{"compound": "OSbTe", "space_group": "I4/mmm, tetragonal", "method": "MS0", "mean density of states in a window of roughly ±0.2 eV centred on E_F [states/eV per atom]": 0.168}
{"compound": "CO₂", "space_group": "P4₂/mnm, tetragonal", "method": "vdW-DF3-opt1", "lowest optical-branch frequency at the BZ center (negative for an imaginary mode) [1/cm]": 108.7}
{"compound": "BiPS₄Te₂", "space_group": "P1, triclinic", "method": "DFT-HSE06", "calculated lowest direct bandgap [eV]": 1.804}
{"compound": "Cd₂HgSeTe₂", "space_group": "Imm2, orthorhombic", "method": "DFT-PBEsol", "atomic volume [Å3/atom]": 25.5}
{"compound": "BGaN₂", "space_group": "Aem2, orthorhombic", "method": "rSCAN", "conduction-band effective mass [m0]": 0.52}
{"compound": "C₁₆H₁₄IN₃S₂", "space_group": "P1, triclinic", "system": "P = 4.5 GPa", "method": "PBEsol+D3", "conduction-band effective mass [m0]": 2.30}
{"compound": "Pb2ZnHgTe4", "space_group": "Cmmm", "method": "PET-MAD-S 1.6 (machine-learned potential)", "lowest optical-branch frequency at the BZ center (negative for an imaginary mode) [1/cm]": -86.33}
{"compound": "MoWO6", "space_group": "P4mm", "system": "-3% biaxial strain in the (001) plane", "method": "PET-MAD-S 1.6 (machine-learned potential)", "remark": "without LO-TO splitting", "highest Γ-point phonon frequency [1/cm]": 1082}
{"compound": "CoPtSi", "space_group": "P4/nmm, tetragonal", "system": "uniaxial strain ∥ [001]: -2.25%", "method": "DFT-r2SCAN", "mean density of states in a window of roughly ±0.2 eV centred on E_F [states/eV per atom]": 0.639, "strain-induced change in total energy [meV/atom]": 4.974, "uniaxial stress (+ tensile, − compressive) [GPa]": -5.613}
{"compound": "Fe₆GaIr", "space_group": "R3̄m, rhombohedral", "method": "DFT-PBEsol", "ΔE_f [eV/atom]": -0.05}
{"compound": "C₄InTi₈", "space_group": "I4/m, tetragonal", "method": "PET-OMAD-S (machine-learned potential)", "atomic volume [Å3/atom]": 13.4}
{"compound": "C₁₀H₁₈Br₂N₄S₂Sn", "space_group": "P1̄, triclinic", "system": "P = 1.5 GPa", "method": "PET-OMAD-S+D3(BJ) (machine-learned potential)", "atomic volume [Å3/atom]": 9.6, "measured": "C10H18Br2N4S2Sn (P-1) at ambient pressure: volume = 11.75 Å³/atom (293 K, diffraction)"}
{"compound": "Al₆BGaN₈", "space_group": "P3m1, trigonal", "system": "fixed InAl₆BN₈ cell", "method": "DFT-HSE06", "conduction-band effective mass [m0]": 0.31}
{"compound": "Mg2CdSn2S5", "space_group": "R3m", "method": "SevenNet-0 (machine-learned potential)", "atomic volume [Å3/atom]": 21.1}
{"compound": "C₅HfTa₂TiV", "space_group": "Pm, monoclinic", "system": "under biaxial strain of +2.4% in the (001) plane", "method": "DFT-r2SCAN", "atomic volume [Å3/atom]": 11.1}
{"compound": "Cd₇MgS₆Se₂", "space_group": "P3m1, trigonal", "method": "SevenNet-0 (machine-learned potential)", "lowest optical-branch frequency at the BZ center (negative for an imaginary mode) [1/cm]": 18.71}
{"compound": "Gd₂InPd₆", "space_group": "P3̄m1, trigonal", "system": "uniaxial strain ∥ [0001]: +1.5%", "method": "DFT-HSE06", "calculated energy gap [eV]": 0.00}
{"compound": "Pt2NiGa", "space_group": "P4/mmm", "method": "DFT-PBEsol", "net magnetization [μB/atom]": 0.00}
{"compound": "C₂TaTi₃V₂", "space_group": "Pmm2, orthorhombic", "method": "DFT-r2SCAN", "ΔE_f [eV/atom]": 0.12}
{"compound": "Hf₂N₃W₂", "space_group": "Imm2, orthorhombic", "method": "MACE-MPA-0 (machine-learned potential)", "ΔE_f [eV/atom]": -0.88}
{"compound": "Ge₂O₇Y₂", "space_group": "C2/c, monoclinic", "method": "DFT-r2SCAN", "calculated energy gap [eV]": 4.65}
{"compound": "AlFe₆GaSi₄", "space_group": "P6/mmm, hexagonal", "method": "HISS", "mean density of states in a window of roughly ±0.4 eV centred on E_F [states/eV per atom]": 0.231, "spin polarisation in the vicinity of the Fermi level [%]": -6.88, "largest local magnetic moment (spin contribution) [μB]": 2.642}
{"compound": "Ni3Mg", "space_group": "I4/mmm", "method": "DFT-PBEsol", "net magnetization [μB/atom]": 0.26}
{"compound": "CGaZr₃", "space_group": "Pm3̄m, cubic", "method": "DFT-r2SCAN", "ΔE_f [eV/atom]": -0.65}